DFT results

Ge2Si3Sn (I-4m2), +2.4% axial strain along [001] at fixed cross-section; B3LYP; calculated smallest direct gap 1.372 eV
K2S4ZnZr (P2/m); PBEsol; hole mass (harmonic mean over directions) 0.567 m_e; shear modulus (Hill average) 20.31 GPa; Young's modulus (Hill average) 53.55 GPa; Poisson's ratio (Hill average) 0.319; longitudinal speed of sound in a polycrystal 4.736 km/s
AlAsIn3N2P (P1), -3% axial strain along [001] at fixed cross-section; r2SCAN; calculated smallest direct gap 0.730 eV
F6NaRbZn (P312), constrained to the RbNaHgF6 lattice; PBEsol (remark: doubtful: a missing or small moment may come from starting with too little spin, or none; without LO-TO splitting); top optical phonon 452 cm-1
Al2Cu (Pmmm); r2SCAN; density of states within about 0.2 eV of the Fermi level 0.284 states/eV per atom
Fe4PdTi (F-43m), constrained to the ZrFe4Pd lattice; r2SCAN (remark: doubtful); density of states within about 0.2 eV of the Fermi level 0.805 states/eV per atom; spin polarisation near the Fermi level -70.84 %; largest spin moment on one atom 2.803 μB
AlN (P63/mmc); r2SCAN; calculated smallest direct gap 5.910 eV; vs experiment: AlN (F-43m): smallest direct gap = 5.93 eV (film, spectroscopic ellipsometry)
AgGa3Sc2 (Pmm2); HSE06; volume 18 Å³/atom
IrPt2V3 (C2/m); PET-OMat-S (machine-learned potential); volume 14 Å³/atom
C3S2 (carbon subsulfide) (Cmce), pressure: 2 GPa; optPBE-vdW; calculated smallest direct gap 1.551 eV
Zr2FeHg (P4/mmm); MN12-SX; calculated band gap 0.0 eV
Ir2SmSn2 (I4/mmm); r2SCAN; net moment 1.2 μB/atom